DFT results

Q: What does r²SCAN+rVV10 give for Ba₂MnZn₂As₂O₂ (No. 139) (biaxial ε∥ = -1%, (001) plane)?
A: The net magnetization is 0.54 Bohr magnetons per atom.

Task: estimate the DFT (r2SCAN) result for MoNiAl (P-6m2) (remark: doubtful).
Answer: net magnetization 0.31 Bohr magnetons per atom

Q: What does DFT (LDA) give for PtNi₅ (No. 187)?
A: The net magnetization is 0.56 Bohr magnetons per atom.

Q: What does SCAN+rVV10 give for FrOsF6 (R-3)?
A: The net magnetization is 0.38 Bohr magnetons per atom.

Q: What does hybrid DFT (HSE06) give for θ-manganese mononitride (No. 139) ((001) in-plane biaxial strain of +2.4%, no out-of-plane cell relaxation)?
A: The net magnetization is 0.00 Bohr magnetons per atom.

Task: estimate the BLYP result for pyrochlore Lu₂V₂O₇.
Answer: net magnetization 0.18 Bohr magnetons per atom
In the lab, it shows a net moment of 0.176 μB/atom (at 5 K, by magnetisation measurements, on a polycrystal).

Task: estimate the r²SCAN+rVV10 result for FeCu4S4 (I-42m) (at 3 GPa).
Answer: net magnetization 0.44 Bohr magnetons per atom

Task: estimate the DFT-PBEsol result for Bi₂VO₅ (No. 36).
Answer: net magnetization 0.12 Bohr magnetons per atom

Task: estimate the OFR2 result for NbFe₄Pd (No. 216).
Answer: net magnetization 1.18 Bohr magnetons per atom

Q: What does DFT-PBEsol give for MnPb4 (Im-3m)?
A: The net magnetization is 0.76 Bohr magnetons per atom.

Q: What does rVV10 give for NdHI2 (P63/mmc) (+0.75% shear strain between [11-20] and [0001])?
A: The net magnetization is 0.75 Bohr magnetons per atom.

Task: estimate the BEEF-vdW result for FrRhF₆ (No. 148).
Answer: net magnetization 0.25 Bohr magnetons per atom

Task: estimate the MS-PBEl result for L12 CrNi3 (Pm-3m) (+2% uniaxial strain along [001]).
Answer: net magnetization 0.55 Bohr magnetons per atom

Task: estimate the DFT (r2SCAN) result for Co₂Ni₃Ag (No. 123) ((001) in-plane biaxial strain of +1.5%, no out-of-plane cell relaxation).
Answer: net magnetization 0.99 Bohr magnetons per atom

Task: estimate the MS1 result for Na₂NiBr₅ (No. 107).
Answer: net magnetization 0.12 Bohr magnetons per atom

Q: What does r²SCAN+rVV10 give for FeInF₆ (No. 148) (remark: not the ground state)?
A: The net magnetization is 0.62 Bohr magnetons per atom.

Task: estimate the DFT-PBEsol result for CdMoF₆ (No. 148) (at the lattice parameters of ZnMoF₆).
Answer: net magnetization 0.25 Bohr magnetons per atom

Task: estimate the DFT (LDA) result for Mn2Ga2S5 (P-3m1) (remark: not the ground state).
Answer: net magnetization 1.02 Bohr magnetons per atom

Q: What does HISS give for W₃Fe (No. 65)?
A: The net magnetization is 0.61 Bohr magnetons per atom.

Task: estimate the DFT (r2SCAN) result for CrMn₂Ga (No. 225) (biaxial ε∥ = +2.4%, (001) plane) (remark: doubtful: the run may have ended in a false, metastable or unconverged electronic or spin state).
Answer: net magnetization 2.87 Bohr magnetons per atom

Q: What does r²SCAN+SOC give for Co₃Al (No. 225)?
A: The net magnetization is 1.20 Bohr magnetons per atom.

Task: estimate the r²SCAN+rVV10 result for Cd₂MnS₃ (No. 186) (at the lattice parameters of Cd₂ZnS₃).
Answer: net magnetization 0.83 Bohr magnetons per atom

Q: What does AM05 give for D03 trimanganese silicide (uniaxial strain ∥ [001]: -3.6%, transverse dimensions constant)?
A: The net magnetization is 0.32 Bohr magnetons per atom.

Q: What does DFT (LDA) give for FeCuN (No. 129) (at 12 GPa)?
A: The net magnetization is 0.63 Bohr magnetons per atom.